First-principles data

Measurements on unstrained VPt2 (Immm) find a volume of 14.39 Å³/atom (diffraction). Within r²SCAN, MoPt2-type VPt2 (Immm) (-0.75% biaxial strain parallel to (010)) is found to have a cell volume per atom of 14.3 Å³/atom.